Calculations on Hf2ZrSiO8 (space group No. 25) with PBEsol yield an atomic volume of 10.5 A^3/atom.
With r2SCAN+rVV10, we obtain for rock salt lanthanum nitride (space group No. 225) an atomic volume of 18.5 A^3/atom. Measurements on it find a volume of 18.50 Å³/atom (diffraction).
Calculations on M'-YTaO4 (space group P2/c) (+2% biaxial strain in the (010) plane) with PET-OMat-S (machine-learned potential) yield an atomic volume of 12.8 A^3/atom. Measurements on unstrained YTaO4 (P2/c) find a volume of 12.21 Å³/atom (diffraction).
With PBEsol, we obtain for InGaAlAs3 (space group No. 8) (uniaxial strain ∥ [001]: +1%) an atomic volume of 24.5 A^3/atom.
With PBE, we obtain for NdCoCu4In (space group No. 62) an atomic volume of 15.9 A^3/atom.
With PET-OMAD-S (machine-learned potential), we obtain for GeSi3 (space group No. 115) (biaxially strained by +1.2% in the (100) plane) an atomic volume of 21.0 A^3/atom.
Calculations on In2GaN3 (space group No. 44) with PBEsol yield an atomic volume of 14.0 A^3/atom.
Calculations on zinc blende mercury selenide with PBE yield an atomic volume of 30.8 A^3/atom. Experiment gives HgSe (F-43m) a volume of 27.98 Å³/atom (diffraction).
Calculations on HfWSiGeO8 (space group No. 44) with SevenNet-0 (machine-learned potential) yield an atomic volume of 10.6 A^3/atom.
With PBE, we obtain for CoIrAl2 (space group Fm-3m) an atomic volume of 12.8 A^3/atom.
With RPBE, we obtain for In3GaP4 (space group No. 160) an atomic volume of 26.1 A^3/atom.
With PET-OMat-S (machine-learned potential), we obtain for KPtS6I (space group No. 162) an atomic volume of 28.8 A^3/atom.
With Stillinger-Weber (force field), we obtain for Cd5ZnS6 (space group R3) an atomic volume of 24.0 A^3/atom.
Calculations on TaWCu6 (space group P-6m2) with EAM (force field) yield an atomic volume of 12.5 A^3/atom.
With r2SCAN, we obtain for ZrTiSi4 (space group No. 13) an atomic volume of 15.3 A^3/atom.
Calculations on CdSnO2 (space group No. 6) with PBE+D3(BJ) yield an atomic volume of 17.2 A^3/atom.
With SevenNet-0+D3(BJ) (machine-learned potential), we obtain for K2CaH2I2 (space group No. 123) an atomic volume of 31.4 A^3/atom.
Calculations on Mg2SnGeO6 (space group No. 146) (biaxially strained by +1% in the (11-20) plane) with PBE yield an atomic volume of 10.8 A^3/atom.
With SevenNet-l3i5 (machine-learned potential), we obtain for AuFeTe2 (space group No. 187) (external pressure of 2 GPa) an atomic volume of 27.5 A^3/atom.
With PBE, we obtain for KLaHf2O6 (space group No. 25) an atomic volume of 14.1 A^3/atom.
Calculations on GeSiO4 (space group Cmmm) with rigid-ion Morse (force field) yield an atomic volume of 8.9 A^3/atom.
Calculations on MgZnNI (space group No. 160) (external pressure of 12 GPa) with MACE-MPA-0 (machine-learned potential) yield an atomic volume of 15.3 A^3/atom.
Calculations on Ni2Pt2GeSi3 (space group No. 6) (uniaxial strain ∥ [010]: +0.8%) with PBE yield an atomic volume of 14.3 A^3/atom.
Calculations on WMoSe4 (space group Pmma) (+1% biaxial strain in the (001) plane) with GFN1-xTB (tight binding) yield an atomic volume of 19.7 A^3/atom.
With r2SCAN, we obtain for WMoPt2 (space group No. 25) an atomic volume of 15.2 A^3/atom.
Calculations on wurtzite gallium phosphide (space group No. 186) (biaxially strained by +4.5% in the (11-20) plane) with PET-MAD-S 1.6 (machine-learned potential) yield an atomic volume of 21.7 A^3/atom. Experimentally, unstrained GaP (F-43m) has a volume of 20.24 Å³/atom (diffraction).
Calculations on ErCr4Tl8 (space group No. 139) with PBE yield an atomic volume of 24.0 A^3/atom.
Calculations on In3GaAlN5 (space group R3m) with PBE yield an atomic volume of 14.1 A^3/atom.
Calculations on PbMg2SSe2 (space group No. 164) with PET-OMat-S (machine-learned potential) yield an atomic volume of 22.7 A^3/atom.
Calculations on GeSi7C8 (space group P3m1) (+0.75% uniaxial strain along [0001]) with PBE yield an atomic volume of 10.8 A^3/atom.
Calculations on Hf4CN2 (space group No. 119) (biaxially strained by -1.6% in the (100) plane) with PBEsol yield an atomic volume of 13.0 A^3/atom.
With PBEsol, we obtain for GeSnO4 (space group Cmmm) an atomic volume of 10.8 A^3/atom.